Computed values

Within DFT (PBE), a neutral vacant Ga site in ordered GaSb0.25As0.75 (P-43m) (periodic cell with 32 atoms) is found to have an average outward displacement of the defect's nearest neighbors of -0.301 angstrom and a maximum host-atom displacement Δr_max of 0.640 angstrom.

Ru at the Co position (next to 6 Co, 1 Ge and 6 Si) in ordered CoGe0.25Si0.75 (R3) (1 in every 16 substituted) was studied in MACE-MPA-0 (machine-learned potential), where its energy of substitution equals 0.08 eV.

Measurements on MoS1.5Se0.5 (alloy, P63/mmc) find an optical gap of 1.79 eV (1 layer, photoluminescence). Within HSE06@PBE, ordered MoS1.5Se0.5 (P3m1) is found to have a calculated largest Eg near the Fermi energy of 1.220 eV and a calculated ε(lowest unoccupied) − ε(highest occupied) of 1.220 eV.

A neutral H interstitial in WGeSi (P4/nmm) (24-atom cell, from the pure elements) was studied in DFT (PBEsol), where its formation energy equals 1.09 eV.

Within DFT (PBEsol), the (100) surface of Ga4AlAs5 (Imm2) (4.0 Å film) is found to have an average nearest-neighbour interatomic distance of 2.407 angstrom, an extent of the slab's atomic coordinates along the surface normal of 2.529 angstrom and a minimum atomic pair distance r_min of 2.406 angstrom.

the GeSi2N4(010) surface (P21/m) (t_film = 7.4 Å) was studied in HSE06@PBE, where its electron affinity equals 4.49 eV.

Experimentally, bulk TaTe4 (P4/mcc) has a band gap of 0 eV (metallic, no gap). Within DFT (PBE), the TaTe4(110) surface (P4/mcc) (t_film = 18.8 Å) is found to have a calculated band gap Eg of 0.00 eV.

the ordered Mg0.5Hg0.5S(110) surface (P4/mmm) (t_film = 8.1 Å) was studied in PET-OMAD-S (machine-learned potential), where its γ_surf equals 0.33 J m⁻².

Within DFT (LDA), ordered In0.25Al0.25Ga0.5As0.5Sb0.5 (Pm) is found to have a formation enthalpy of -0.21 eV per atom.

Within PET-OMAD-S (machine-learned potential), Pt3Pd2 (C2/m) is found to have a bulk modulus K of 241 GPa.

A neutral vacant Sb site (next to 3 S and 3 Se) in ordered Sb2S1.5Se1.5 (Pm) (periodic cell with 40 atoms) was studied in r2SCAN+D3(BJ), where its average outward displacement of the defect's nearest neighbors equals -0.247 angstrom and its maximum host-atom displacement Δr_max equals 1.952 angstrom.

Nb3Se2S4 (P1) was studied in rev-vdW-DF2 (remark: doubtful), where its average DOS within approximately ±0.4 eV of the Fermi level equals 0.708 states/eV per atom.

Within MACE-MPA-0+D3(BJ) (machine-learned potential), ordered TiPtGe0.5Si0.5 (R3m) is found to have a shear modulus (VRH average) of 58.88 GPa, a Young's modulus (Voigt–Reuss–Hill average) of 159.7 GPa, an elastic tensor component C11 of 266.6 GPa, an elastic tensor component C12 of 147.3 GPa, an elastic tensor component C13 of 140.4 GPa and an elastic tensor component C33 of 278.6 GPa.

Within DFT (r2SCAN), RuCoNiPdSi8 (R3m) is found to have a volume per atom of 14.0 Å³/atom.

the Li4NH(001) surface (I41/a) (t_film = 7.4 Å) was studied in DFT (PBEsol), where its electron affinity equals 1.46 eV.

Within HSE03, neutral Se on the S site (site 2 of 3) in a sheet of Hf2ZrSeS5 (periodic cell with 36 atoms) is found to have an electron affinity of 5.07 eV.

Within PBE0@PBE, a two-dimensional structure of SnSSe (C2/m) (thickness of 2 layers) is found to have an ionization potential of 7.03 eV.

ordered Mg0.5Zn0.5SnO3 (R3) was studied in PBE+D3(BJ) (remark: doubtful: it includes the strain energy of another functional's geometry), where its formation enthalpy equals -1.87 eV per atom.

Within DFT (PBEsol), a neutral Si vacancy (site 3 of 3) in TaSiC2 (P3m1) (36-atom cell) is found to have an average outward displacement of the defect's nearest neighbors of 0.320 angstrom and a maximum host-atom displacement Δr_max of 0.373 angstrom.

the ordered Rb0.5Na0.5Cl0.5I0.5(110) surface (P4mm) (t_film = 9.7 Å) was studied in DFT (PBEsol) (remark: doubtful: it includes the strain energy of another functional's geometry), where its γ_surf equals 0.12 J m⁻².

Ni12Ge2AlSi (I4/mmm) was studied in DFT (PBE), where its D_calc equals 8.344 g/cc, its average nearest-neighbour interatomic distance equals 2.495 angstrom, its a-axis length equals 5.031 angstrom, its cell length c equals 14.23 angstrom, its average distance from Si to its 12 nearest neighbors equals 2.495 angstrom and its average distance from Al to its 12 nearest neighbors equals 2.511 angstrom.

Within DFT (PBE), Zn at the La position in Ba2LaSbO6 (R-3) (1 in every 4 substituted) (remark: doubtful: it includes the strain energy of another functional's geometry) is found to have an energy of substitution of 7.49 eV.

the LiAgF2(100) surface (Pmn21) (t_film = 4.7 Å) was studied in rSCAN, where its ionization potential equals 6.20 eV.

the TiTaAl6(010) surface (C2/m) (t_film = 9.5 Å) was studied in DFT (PBEsol), where its vacuum work function equals 4.42 eV.